Simulation summary

With DFT-LDA, we obtain for indium(I) chloride (P6_3/mmc, #194) a lowest optical phonon frequency at Γ (imaginary shown as negative) of -60.00 cm^-1. With PET-OMat-S (machine-learned potential), we obtain for TaCoPtZn (I-4m2, #119) a K_0 of 205 GPa. Calculations on Mg2Ir3Sb (P-3m1, #164) with PET-MAD-S 1.6 (machine-learned potential) yield a volume per atom of 15.3 Å³/atom. With r2SCAN+SOC, we obtain for Lu3ScC2F4 (Cm) (remark: doubtful) a hole eff. mass (directional harmonic avg.) of 0.916 mₑ. Calculations on Sr2IrGaN (P4/mmm) with SevenNet-l3i5 (machine-learned potential) yield a lowest optical phonon frequency at Γ (imaginary shown as negative) of 42.53 cm^-1. Calculations on LaBi2O4I (P4/mmm, #123) with SCAN yield a calculated bandgap of 1.49 eV. Calculations on NiSi (P4/nmm) (on the lattice of PdSi) with r2SCAN meta-GGA yield an avg. NN distance r_NN of 2.438 Å and a ⟨d⟩ from the Ni site to its 6 NNs of 2.513 Å. With DFT (PBEsol), we obtain for Cs2BiOF5 (I4mm, #107) a lowest optical phonon frequency at Γ (imaginary shown as negative) of 20.08 cm^-1, an average electronic part of the relative permittivity of 2.330, a n_∞ (orientational average) of 1.526 and a n_e − n_o of 0.031. When unstrained ZrGeO4 (I41/a) is measured, the volume is 10.41 Å³/atom (diffraction). Calculations on zirconium germanate (Cmmm, #65) ((010)-plane biaxial strain: -1.5%) with rigid-ion Morse (force field) yield a volume per atom of 10.8 Å³/atom. With BEEF-vdW, we obtain for LaSc2InN (P4/mmm, #123) a N(E) within ~0.2 eV of E_F of 0.589 states/eV per atom. With PET-MAD-S 1.6 (machine-learned potential), we obtain for ScInN2 (I41/amd) a K_0 of 194 GPa. With MACE-MPA-0 (machine-learned potential), we obtain for ZnCdSn2O6 (R3) a G_H of 69.61 GPa, a VRH-averaged elastic modulus E of 182.5 GPa, a highest Γ-point phonon frequency of the simulation cell of 663.1 cm^-1, an energy relative to the composition-weighted average of ZnSnO3 and CdSnO3 in their R3c forms of 9.427 meV atom⁻¹, a VRH Poisson's ratio of 0.311 and a longitudinal sound speed in the polycrystalline material of 6.066 km/s.